First-principles data

When Ti12FeCo3 (C2/m) (-3% biaxial strain in the (001) plane, other dimensions held) is calculated with DFT (r2SCAN), the N(E) within ~0.4 eV of EF is 1.036 states/eV per atom, the strain-induced change in total energy is 32.35 meV per atom and the mean biaxial stress (tension positive) is -11.29 GPa.
We ran PBEsol+D3(BJ)+SOC on Na5NpO6 (C2/m) (+1.5% biaxial strain in the (100) plane) and found that its strain-induced change in total energy is 2.251 meV per atom and its mean biaxial stress (tension positive) is 1.912 GPa.
When Pb3ZrTi2O9 (Pm) (+2.4% uniaxial strain along [001], other dimensions held) is calculated with PET-MAD-S 1.6 (machine-learned potential), the strain-induced change in total energy is 3.948 meV per atom and the σ_uniaxial (tensile > 0) is 3.352 GPa.
We ran DFT (r2SCAN) on Os2As2TeSe (P-1) (remark: doubtful) and found that its CBM effective mass is 0.56 mₑ.
When Mg3LaSc2 (P4/mmm) is calculated with WC, the N(E) within ~0.2 eV of EF is 1.141 states/eV per atom.
When TaTi3Bi2P2 (P3m1) is calculated with r2SCAN+rVV10, the volume per atom is 18.8 Å³/atom.
When CsRbSn2O3 (R-3m) is calculated with r2SCANh, the theoretical band-gap energy is 1.92 eV.
When BaSr2RuSb2O6 (P3m1) (+1% biaxial strain in the (0001) plane) is calculated with DFT (r2SCAN), the a-axis lattice constant is 5.766 Å, the c-axis length is 6.753 Å, the mass per unit volume is 6.432 g/cm^3, the average nearest-neighbor distance is 2.212 Å, the d_min(Sb–first shell) is 2.030 Å and the largest Sb–ligand distance in the first coordination shell is 2.056 Å.
We ran r2SCAN+D3(BJ) on InSCl (R3m) and found that its elastic stiffness c33 is 29.29 GPa, its elastic stiffness c44 is 4.80 GPa and its Poisson's ratio (Voigt–Reuss–Hill average) is 0.325.
We ran HISS on MnFe4Al3 (P4/mmm) (+1% uniaxial strain along [001]) (remark: doubtful: it relaxed to a cell whose proportions differ from the given one's by over 8%) and found that its N(E) within ~0.2 eV of EF is 0.204 states/eV per atom, its electron spin polarization in an energy window around EF is -5.88 %, its largest on-site spin moment is 4.207 μB, its strain-induced change in total energy is 21.89 meV per atom and its σ_uniaxial (tensile > 0) is 8.466 GPa.
When Zr4Si2CN (P-3m1) is calculated with MS1, the volume per atom is 15.8 Å³/atom.
We ran vdW-DF2 on AuAg2Sn4 (C2/m) (+3% biaxial strain in the (001) plane, other dimensions held) and found that its N(E) within ~0.2 eV of EF is 0.427 states/eV per atom.
We ran r2SCAN+D3(BJ) on Pd5SnTe2 (I4/mmm) (+2% biaxial strain in the (001) plane) and found that its N(E) within ~0.2 eV of EF is 0.453 states/eV per atom, its strain-induced change in total energy is 5.235 meV per atom and its mean biaxial stress (tension positive) is 1.777 GPa.
We ran DFT (PBEsol) on Pt2NiZn (Pmmm) (spins alternating (100) planes) and found that its N(E) within ~0.4 eV of EF is 1.264 states/eV per atom, its largest on-site spin moment is 0.177 μB and its ΔE relative to the ferromagnetic (FM) start is 29.92 meV per Ni atom.
We ran PBEsol+DMFT on ScNi4In (F-43m) and found that its theoretical band-gap energy is 0.00 eV.
When Mn3Pt (P-4m2) (+1.6% uniaxial strain along [100]) is calculated with mBEEF, the net magnetic moment μ is 0.00 Bohr magnetons per atom.
When Zr2Pt6B (Fm-3m) is calculated with vdW-DF3-opt1, the theoretical band-gap energy is 0.00 eV.
Experimentally, unstrained Bi2Te3 (rhombohedral, R-3m) has a band gap of 0.14 eV (ceramic, 300 K, FTIR optical absorption). When Bi2Te3 (Fdd2) (-1% biaxial strain in the (100) plane) is calculated with hybrid DFT (HSE06), the theoretical band-gap energy is 0.55 eV.
Measurements on Ti2SC (P63/mmc) find a band gap of 0 eV (MAX phase, a metal, no gap). When Ti2SC (P63/mmc) is calculated with DFT (LDA), the theoretical band-gap energy is 0.00 eV.
When C12H8AuN5O3 (C2) (-0.75% biaxial strain in the (001) plane) is calculated with r2SCAN+D4+SOC, the strain-induced change in total energy is 0.183 meV per atom and the mean biaxial stress (tension positive) is -0.286 GPa.
When Mg3Y2Lu2Co2 (P2/m) is calculated with hybrid DFT (HSE06), the N(E) within ~0.4 eV of EF is 0.568 states/eV per atom.
We ran DFT (PBEsol) on MoPd8 (I4/mmm) (+0.75% biaxial strain in the (001) plane) and found that its strain-induced change in total energy is 1.133 meV per atom and its mean biaxial stress (tension positive) is 1.595 GPa.
When KHf3O2 (Immm) is calculated with DFT (r2SCAN), the volume per atom is 17.6 Å³/atom.
We ran PET-OMat-S (machine-learned potential) on WPt5 (P4/mmm) and found that its volume per atom is 15.6 Å³/atom.
We ran DFT (PBEsol) on Ca8Zn6CdIn (Cmmm) and found that its theoretical band-gap energy is 0.00 eV.
We ran hybrid DFT (HSE06) on nickel diselenide (Pa-3) and found that its N(E) within ~0.4 eV of EF is 0.308 states/eV per atom.
When Ba2OsBiO6 (R-3) is calculated with DFT (PBEsol) (remark: doubtful: the gap is so narrow that the bands may be inverted), the harmonic mean of the directional hole effective masses is 1.826 mₑ.
When C6H6BFO2 (P2_1/c) (-1% biaxial strain in the (010) plane) is calculated with GW (G0W0@PBE), the theoretical band-gap energy is 6.34 eV.
We ran DFT (PBEsol) on LuAlC (Cmcm) and found that its softest optical mode frequency at q = 0 (negative if unstable) is 124.6 cm^-1.
When H-phase Ti2AlN (-1.5% biaxial strain in the (11-20) plane) is calculated with DFT (r2SCAN), the strain component in the direction normal to (11-20) is 0.798 %.
We ran DFT (PBEsol) on Ag2CdSnSe3Te (Ama2) and found that its enthalpy of formation is -0.21 eV per atom.
We ran DFT (PBEsol) on Zr2Nb3CrN6 (P3m1) (spins ferromagnetic) and found that its enthalpy of formation is -1.30 eV per atom.